Formula & Symmetry & Case & Method & Result & experimental value \\
\hline
NiZrS2 (nickel zirconium sulfide) & Pnma & - & HSE06 hybrid DFT & computed min. direct gap 0.64 eV & - \\
Mg3O(CO3)2 & P-62m & - & HSEsol & computed min. direct gap 4.45 eV; mass per unit volume 2.66 g/cm³; formation energy ΔE_cp relative to the most competing phases 216 meV atom⁻¹ & - \\
Ag4V2O7 (silver vanadium oxide) & R-3 & - & HSE06 hybrid DFT & computed min. direct gap 3.23 eV & - \\
Cs2MgF4 & I4/mmm & - & r2SCAN0 & computed min. direct gap 9.93 eV; mass per unit volume 4.79 g/cm³; formation energy ΔE_cp relative to the most competing phases 5 meV atom⁻¹ & - \\
CoMnFeTaO6 & P1 & - & r2SCAN meta-GGA & computed min. direct gap 0.45 eV & - \\
Ba2NiUO6 (barium nickel uranium oxide) & Fm-3m & - & HSE06 hybrid DFT & computed min. direct gap 3.36 eV; mass per unit volume 7.67 g/cm³ & - \\
H2S3O4Cl8 & C2 & - & r2SCAN+D4 & computed min. direct gap 2.56 eV & - \\
chalcopyrite ZnGeSb2 & - & - & HSE06 hybrid DFT & computed min. direct gap 0.51 eV & - \\
K3NaO2 & P42/mcm & - & HSE06 hybrid DFT & computed min. direct gap 3.09 eV & - \\
RbPa3O8 (rubidium protactinium oxide) & Amm2 & no spin & r2SCAN meta-GGA & computed min. direct gap 3.00 eV & - \\
hocartite (SnFeAg2S4) & - & - & r2SCAN meta-GGA & computed min. direct gap 0.78 eV & - \\
AlTaP2N6 & C2/c & - & HSE06 hybrid DFT & computed min. direct gap 3.14 eV & - \\
SiO2 & I-42d & - & HSE06 hybrid DFT & computed min. direct gap 7.76 eV & SiO2 (P42/mnm): optical gap 8.75 eV (single crystal, 290 K, optical absorption threshold) \\
RbMnAs (rubidium manganese arsenide) & P4/nmm & - & HSE06 hybrid DFT & computed min. direct gap 1.71 eV & - \\
CoCl (cobalt chloride) & Fm-3m & - & HSE06 hybrid DFT & computed min. direct gap 2.72 eV & - \\
GaMoO3 (gallium molybdenum oxide) & R-3 & - & HSE06 hybrid DFT & computed min. direct gap 3.40 eV; mass per unit volume 6.75 g/cm³ & - \\
NaAgAl2Se4 (sodium silver aluminum selenide) & I-4 & - & HSE06 hybrid DFT & computed min. direct gap 2.92 eV & - \\
LiMgAs (lithium magnesium arsenide) & F-43m & - & r2SCANh & computed min. direct gap 2.85 eV; mass per unit volume 3.02 g/cm³; formation energy ΔE_cp relative to the most competing phases -88 meV atom⁻¹ & - \\
HfO2 & P-3m1 & - & HSE06 hybrid DFT & computed min. direct gap 6.53 eV & HfO2 (phase not stated): smallest direct gap 5.9 eV \\
FeOF & Pna21 & - & HSE06 hybrid DFT & computed min. direct gap 3.65 eV & - \\
Cu2B6S3 & I4122 & - & r2SCANh & computed min. direct gap 2.48 eV; mass per unit volume 3.48 g/cm³; formation energy ΔE_cp relative to the most competing phases 80 meV atom⁻¹ & - \\
α-NaAlO2 & R-3m & - & PBE0 & computed min. direct gap 7.58 eV; mass per unit volume 3.62 g/cm³; formation energy ΔE_cp relative to the most competing phases 45 meV atom⁻¹ & density 3.61 g/cm³ (α-NaFeO2 type, high-pressure form, synthesised at 110 kbar and 900 C) \\
MnInGaO4 & R3m & - & r2SCAN+U & computed min. direct gap 0.85 eV & - \\
V2F9 (vanadium fluoride) & P1 & - & r2SCANh & computed min. direct gap 0.94 eV; mass per unit volume 3.20 g/cm³ & - \\
PbI2 & Pnma & - & HSE06 hybrid DFT & computed min. direct gap 3.16 eV & PbI2 (P-3m1): band gap 2.32 eV (298 K, direct) \\
BaBe2P2 (barium beryllium phosphide) & I4/mmm & - & r2SCAN+rVV10 & computed min. direct gap 0.53 eV & - \\
Cd3AgSeI5 & Cm & - & HSE06 hybrid DFT & computed min. direct gap 2.54 eV; mass per unit volume 4.91 g/cm³; formation energy ΔE_cp relative to the most competing phases 22 meV atom⁻¹ & - \\
NbSeBr3 & P2/c & - & HSE06 hybrid DFT & computed min. direct gap 1.83 eV & - \\
BaP2O6 & I-42d & - & HSE06 hybrid DFT & computed min. direct gap 6.95 eV & - \\
Pb2BeF6 & C2/c & - & HSE06 hybrid DFT & computed min. direct gap 6.14 eV; mass per unit volume 6.76 g/cm³; formation energy ΔE_cp relative to the most competing phases 1 meV atom⁻¹ & - \\
Heusler GaNbRu2 & - & - & HSE06 hybrid DFT & computed min. direct gap 0.73 eV & - \\
RbAg2NbS4 (rubidium silver niobium sulfide) & C2 & - & r2SCAN meta-GGA & computed min. direct gap 1.55 eV & - \\